Computed values

DFT (r2SCAN) run on HfGe [Fm-3m, no. 225] finished: net spin moment = 0.00 μ_B/atom
r²SCAN, averaged at 300 K run on Mg3TeO6 [R3, no. 146] finished: direction-averaged hole mass = 6.968 m_0
DFT (r2SCAN) run on Hg3AsS4Cl [P63mc, no. 186] finished: net spin moment = 0.00 μ_B/atom
r²SCAN+rVV10, for the best-conducting or the mean polarisation run on NbPdSi [Pnma] finished: lowest plasmon energy (best-conducting or mean polarization) = 20.66 eV
DFT (r2SCAN) run on LiPt2Be [P4/mmm] finished: electrical resistivity of a square nanowire 8 nm wide at 300 K (r2SCAN) = 13.6 μΩ-cm
DFT (r2SCAN) run on NiAs-type BeTe [P63/mmc, no. 194] finished: bulk modulus B0 = 69 GPa; vs experiment: BeTe (zinc blende (B3), F-43m): bulk modulus 66.8 GPa (powder, 300 K)
r²SCAN+rVV10 run on Bi4AgNa3 [P4/mmm, no. 123] finished: theoretical density = 7.80 g/cm3, signed distance to the hull of all other phases (positive above) = 66 meV per atom, cohesion energy = 2.32 eV atom⁻¹, N(EF) = 0.39 per eV per atom
DFT (r2SCAN) run on ThIrC [P42/mmc] finished: net spin moment = 0.00 μ_B/atom
PBEsol, of the electrons alone, at long wavelengths run on Sr2Li3Cl7 [C2/m, no. 12] finished: RI = 1.781, birefringence magnitude = 0.022
DFT (r2SCAN) run on BaTeS3 [Pnma, no. 62] finished: calculated minimum direct band gap = 2.40 eV
HSE06+D3 run on Cd3S2Br2 [R-3m, no. 166] finished: calculated E_gap = 2.23 eV
hybrid DFT (HSE06) run on Sn2KBr5 [I4/mcm, no. 140] finished: calculated E_gap = 3.06 eV
DFT (r2SCAN) run on SrCsAsO4 [Cmcm, no. 63] (remark: without LO-TO splitting) finished: highest Γ-point phonon frequency = 846 1/cm
r²SCAN+rVV10 run on CuAg4I4Br [P21, no. 4] finished: theoretical density = 5.65 g/cm3, signed distance to the hull of all other phases (positive above) = 33 meV per atom, cohesion energy = 2.66 eV atom⁻¹
r²SCAN+rVV10 run on NiBi6Br [C2/m] finished: maximum Drude plasma frequency = 3.72 eV, plasma frequency ratio (largest/intermediate) = 2.8
DFT (r2SCAN) run on Hg2YNa [Fm-3m, no. 225] finished: calculated E_gap = 0.00 eV
DFT (r2SCAN) run on FeSi-type ZrSb finished: charge-current spin polarization Pj (majority spin positive) = 0.0 %, minimum plasma frequency over all directions = 3.82 eV, maximum plasma frequency over all directions = 3.82 eV, ρ0λ = 19.0 10⁻¹⁶ Ω m², ρλ along the best axis = 19.0 10⁻¹⁶ Ω m², resistivity scaling figure of merit ρ0 × λ (worst axis) = 19.0 10⁻¹⁶ Ω m²
r²SCAN+rVV10, from the Fermi surface run on Sc2HfSe4 [Cmmm] finished: average plasma frequency ωp = 3.95 eV
r²SCAN+rVV10 run on CsPO3 [Pnma, no. 62] finished: volume per atom = 19.0 Å³ per atom
r²SCAN+rVV10 run on CdAuLa [P-62m, no. 189] finished: theoretical density = 10.02 g/cm3, signed distance to the hull of all other phases (positive above) = -49 meV per atom, cohesion energy = 3.84 eV atom⁻¹, N(EF) = 0.80 per eV per atom
r²SCAN+rVV10 run on TaNi2 [I4/mmm] finished: theoretical density = 12.92 g/cm3, signed distance to the hull of all other phases (positive above) = 8 meV per atom, cohesion energy = 6.37 eV atom⁻¹, N(EF) = 0.39 per eV per atom
Boltzmann equation in PET-MAD, on a structure that the potential relaxed and DFT didn't run on Ba2PbTiO6 [Fm-3m], temperature: 300 finished: orientationally averaged κph at T = 300 K from the BTE with MLIP force constants = 4.21 W m-1 K-1, lattice thermal conductivity along the most conductive direction at 300 K from the Boltzmann transport equation with a machine-learned potential = 4.21 W m-1 K-1, lowest directional lattice thermal conductivity at 300 K from the Boltzmann transport equation with a machine-learning interatomic potential = 4.21 W m-1 K-1, anisotropy factor κ_lat(max)/κ_lat(min) at T = 300 K from the BTE with MLIP force constants = 1.00, isotopically pure mean κL at 300 K (MLIP, BTE) = 4.22 W m-1 K-1, average fractional linewidth Γ/ω at T = 300 K from the phonon BTE with an ML potential = 4.1 %
r²SCAN+rVV10 run on SiH2 [Pnma] finished: theoretical density = 1.27 g/cm3, signed distance to the hull of all other phases (positive above) = 35 meV per atom, cohesion energy = 3.13 eV atom⁻¹
DFT (r2SCAN) run on AlErO3 [P63/mmc, no. 194] finished: volume per atom = 11.5 Å³ per atom